DFT results

We ran PBEsol on the Sr3As4(010) surface in No. 43 (d_slab = 13.3 Å) and found that its avg. NN distance rNN is 2.757 Å, its geometric slab thickness excluding atomic radii is 11.72 Å and its minimum interatomic distance is 2.470 Å.
We ran PBEsol on YSc2N3 in I4/mmm (remark: doubtful) and found that its lowest optical-branch frequency at the BZ center (negative for an imaginary mode) is -57.88 cm-1.
When YSc3AlInN6 in No. 25 is calculated with SCAN (remark: doubtful: it includes the strain energy of another functional's geometry), the mixing enthalpy with respect to Pmm2 YSc3In2N6 and Pmm2 YSc3Al2N6 is 40.62 meV/atom.
We ran PBEsol on LaGdY10 in Cm and found that its density of electronic states g(E) within roughly 0.4 eV on either side of the Fermi level is 1.688 states/eV per atom, its spin polarization near the Fermi level is -4.61 %, its maximum spin magnetic moment on a single atom is 7.240 μ_B and its mixing enthalpy with respect to Amm2 GdY5 and Amm2 LaY5 is -0.919 meV/atom.
Experimentally, Cs2SnI6 (Fm-3m) has an ionisation energy of 5.94 eV (powder, 300 K, UPS). When the vacancy-ordered double perovskite Cs2SnI6(111) surface (d_slab = 6.7 Å) is calculated with PBEsol, the ionization potential (IP) is 5.70 eV.
We ran GFN1-xTB (tight binding) on ordered Sn0.25Si0.75 in No. 122 (remark: doubtful: the cell and its end members may not have kept one structure) and found that its alloy formation energy referenced to the I41/amd phases of tin and silicon is -29.17 meV/atom.
We ran PBEsol on Cd3Zn2S3Se2 in No. 160 and found that its computed smallest valence-to-conduction band gap at the same k-point is 0.671 eV.
We ran PBEsol on the (11-20) surface of Co2NiSi6 in P-3m1 (7.5 Å film) and found that its surface energy γ is 1.84 J m⁻².
When the ordered Hf0.5Zr0.5O2(110) surface in No. 88 (d_slab = 7.1 Å) is calculated with PBEsol, the electron affinity (EA) is 2.28 eV.
We ran LDA on Mg2Ir5NiB2 in P4/mbm (remark: doubtful: it includes the strain energy of another functional's geometry) and found that its E_form is -0.38 eV per atom.
When a Br-on-Te substitution in a sheet of MoSTe (site fraction 1/12) is calculated with HSE06 (remark: doubtful), the total spin magnetic moment of the cell is 1 μ_B.
We ran r2SCAN+rVV10 on the fcc Ir(110) surface (d_slab = 12.2 Å) and found that its density of electronic states g(E) within roughly 0.2 eV on either side of the Fermi level is 1.238 states/eV per atom.
Experiment gives CoSi2 (Fm-3m) a work function of 4.55 eV (polycrystal). We ran r2SCAN on the CaF2-type CoSi2(111) surface (d_slab = 15.3 Å) and found that its vacuum work function is 5.23 eV.
We ran PBEsol on AuInTe2 in No. 156 and found that its E_form is -0.14 eV per atom.
When the SrGeTeS6(11-20) surface in No. 149 (d_slab = 9.5 Å) is calculated with PBE (remark: doubtful: the cells may differ in a second way, such as a distortion that only some of them made, so their differences needn't come from the stated change), the vacuum work function is 5.50 eV.
Measurements on AlAs (F-43m) find an ionisation energy of 6 eV. When the zinc-blende AlAs(110) surface in No. 216 (d_slab = 6.0 Å) is calculated with RPBE, the ionization potential (IP) is 5.27 eV.
In experiments on SiO2 (amorphous), the ionisation energy is 9.4 eV. We ran PBEsol on the beta-cristobalite SiO2(110) surface in No. 122 (d_slab = 8.8 Å) and found that its ionization potential (IP) is 8.18 eV.
We ran SevenNet-0 (machine-learned potential) on the Zr4CAs4(100) surface in No. 139 (d_slab = 9.3 Å) and found that its surface energy γ is 0.63 J m⁻².
When a N-on-O substitution (6-fold site) in BaZrO3 in No. 140 (8.33% N-doped) is calculated with PBEsol, the total spin magnetic moment of the cell is 1 μ_B and the maximum spin magnetic moment on a single atom is 0.580 μ_B.
As measured, bulk AlP (zincblende, F-43m) has a smallest direct gap of 3.63 eV (at zone centre, extrapolated to 0 K). We ran HSE06@PBE on the cubic AlP(110) surface (d_slab = 7.8 Å) and found that its computed smallest valence-to-conduction band gap at the same k-point is 2.580 eV.
We ran PBEsol on the TiHfCN(11-20) surface in No. 160 (d_slab = 9.4 Å) and found that its surface energy γ is 3.41 J m⁻².
We ran r2SCAN on a neutral Ga-on-Al antisite (site 3 of 3) in GaAl5As6 in C2/m (36-atom cell) and found that its density of electronic states g(E) within roughly 0.4 eV on either side of the Fermi level is 0.239 states/eV per atom.
We ran SevenNet-l3i5 (machine-learned potential) on a neutral Sn interstitial in MgSnO2 in Pm (24-atom cell, from the pure elements) (remark: doubtful: it includes the strain energy of another functional's geometry) and found that its E_form is 1.49 eV.
When a neutral Si vacancy (next to 1 Ge and 3 Sn) in Si2GeSn in P3m1 (36-atom cell, from the pure elements) is calculated with r2SCAN, the E_form is 1.36 eV.
When TiSnSe4 in P2/m is calculated with PBE+D3(BJ), the density of electronic states g(E) within roughly 0.2 eV on either side of the Fermi level is 0.288 states/eV per atom.
When a neutral P vacancy (site 5 of 6) in In3Ga2AlP6 in No. 156 (36 atoms per supercell, pure elements as reference) is calculated with PBEsol, the E_form is 2.28 eV.
When In4AlGaN6 in No. 8 is calculated with PET-OMat-S (machine-learned potential), the G_VRH is 69.33 GPa, the Hill-averaged Young's modulus is 177.7 GPa, the frequency of the highest optical mode at Γ in the computed cell is 660.5 cm-1, the mixing enthalpy with respect to Cm In2AlN3 and Cm In2GaN3 is 1.046 meV/atom, the Poisson's ratio (Hill) is 0.281 and the calculated Vickers hardness (empirical relation) is 10.47 GPa.
When the ordered Mg0.5Zn0.5Te(11-20) surface in No. 156 (d_slab = 8.9 Å) is calculated with HSE06@PBE, the electron affinity (EA) is 3.13 eV.
We ran LDA on the (11-20) surface of TaWN2 in P-6m2 (7.3 Å film) (remark: doubtful: it includes the strain energy of another functional's geometry) and found that its surface energy γ is 2.86 J m⁻².
When a Ga-on-Ge substitution (next to 1 Ge and 3 Sn) in ordered Ge0.75Sn0.25 in No. 156 (site fraction 1/27) is calculated with PET-OMAD-S (machine-learned potential), the substitution energy is 0.17 eV.
When a (111) slab of LiAu3 (approximately 9 Å thick, with Hg on the outermost Au sites) is calculated with PW91, the density of electronic states g(E) within roughly 0.2 eV on either side of the Fermi level is 0.184 states/eV per atom.
In experiments on MgGeO3 (Pbca), the optical gap is 5.68 eV (polycrystal, 295 K, diffuse reflectance). When ilmenite-type MgGeO3 in No. 148 is calculated with PBE, the computed smallest valence-to-conduction band gap at the same k-point is 4.410 eV.